First-principles data

monoclinic AgAsO3 (C2/m) was studied in HSE06 (remark: doubtful: it includes the strain energy of another functional's geometry), where its formation energy equals -0.89 eV per atom.
Within PET-OMAD-S (machine-learned potential), a neutral N vacancy in Ti3ZnCN (P-3m1) (48-atom cell, from the pure elements) is found to have a formation energy of 3.91 eV.
A neutral calcium vacancy (VCa) (14-fold site) in triclinic Sn3Pd2Ca3 (P-1) (32-atom host supercell, chemical potentials taken from the elemental phases) was studied in SevenNet-0 (machine-learned potential), where its formation energy equals 1.85 eV.
The (11-20) face of rhombohedral YNaSSe (R3m) (8.0 Å thick) was studied in r2SCAN, where its surface energy equals 0.82 J/m².
Within LDA, the (010) face of monoclinic AgRb2Cl7 (C2/m) (13.7 Å thick) is found to have a calculated smallest direct gap of 0.543 eV.
Within r2SCAN+SOC, the (110) face of cubic Zn2AuZr (Fm-3m) (6.7 Å thick) is found to have a work function of 4.25 eV.
Within HISS, a (110) thin film of Ni4PtFeMn4 (~9 Å thick, indexed on the ordered crystal's axes, outermost Mn replaced by Co) is found to have a density of states within about 0.2 eV of the Fermi level of 0.136 states/eV per atom, a spin polarisation near the Fermi level of 22.42 % and a largest spin moment on one atom of 4.220 μB.
Within r2SCAN, a neutral native tellurium interstitial (Te_i) in monoclinic BiAg5Te6 (C2/m) (36 atoms/cell) is found to have a largest shift of a host atom of 3.026 Å.
Within r2SCAN, tetragonal Al2Ru5Ta2Ti (P4/mmm) is found to have a density of states within about 0.4 eV of the Fermi level of 0.362 states/eV per atom.
Within r2SCAN, gallium-site mercury (HgGa) (6-fold site) in α-Ga4GeO8 (C2/m) (site fraction 1/8) is found to have a net spin moment of the cell of 1 μB and a largest spin moment on one atom of 0.265 μB.
Within PBEsol, tantalum-site calcium (CaTa) in tetragonal tantalum arsenide (I41md) (site fraction 1/18) is found to have a substitution energy of 1.14 eV.
The (110) face of orthorhombic HgCd2Te3 (Cmc21) (13.8 Å thick) was studied in TASK, where its ionization potential equals 5.48 eV.
Within r2SCAN, Ga3NP2 (Imm2) is found to have a calculated widest gap near the Fermi level of 0.689 eV and a calculated gap between filled and empty levels of 0.689 eV.
Measurements on Rh3Hf (Pm-3m) find a volume of 14.96 Å³/atom (diffraction). Within PET-OMAD-S (machine-learned potential), cubic Rh3Hf (Pm-3m) is found to have a volume of 14.7 Å³ per atom.
The (11-20) face of rhombohedral ZnHgSSe (R3m) (6.0 Å thick) was studied in PBEsol, where its ionization potential equals 5.68 eV.
Within HSE06, monoclinic SnPb2STeSe (Cm) is found to have an energy of mixing from Pb2SnSTe2 and Pb2SnSSe2 in the P3m1 structure of 10.79 meV/atom.
Within HSE06, chlorine-site selenium (SeCl) (next to 6 Cs) in orthorhombic Ag2Cs3Cl3Br2 (Fmmm) (site fraction 1/9) (remark: doubtful: the cell isn't fully relaxed) is found to have a substitution energy of 2.91 eV.
A (11-20) film of PtAu3 (about 7 Å thick ({110} on the underlying cubic axes), with Li for the outermost Au) was studied in PBEsol, where its work function equals 3.42 eV.
Within r2SCAN, rhombohedral NiBa2Ge (R3m) is found to have a lattice constant a of 4.331 Å, a lattice constant c of 26.87 Å, a density of 4.635 g/cm³, a mean distance to the nearest neighbour of 2.890 Å and a shortest distance between two atoms of 2.500 Å.
Oxygen-site arsenic (AsO) (site 3 of 3) in monoclinic ZrSi2O6 (C2/c) (site fraction 1/24) was studied in PBEsol (remark: doubtful), where its calculated widest gap near the Fermi level equals 1.625 eV.
Experiment gives undoped HgS (P3221) a band gap of 2.27 eV (roughly, an optical gap, at an unstated temperature). Sulfur-site tin (SnS) in α-mercury sulfide (site fraction 1/12) was studied in CAM-B3LYP, where its calculated widest gap near the Fermi level equals 3.728 eV and its calculated gap between filled and empty levels equals 3.728 eV.
The (001) face of monoclinic TaRhO4 (P2/c) (5.1 Å thick) was studied in HSE06, where its ionization potential equals 6.74 eV.
Within LDA, monoclinic CdZnMg2S4 (Cm) is found to have a mean electron effective mass of 0.20 electron masses.
Within HISS, the (101) face of tetragonal In3La5 (I4/mcm) (13.8 Å thick) is found to have a work function of 3.23 eV.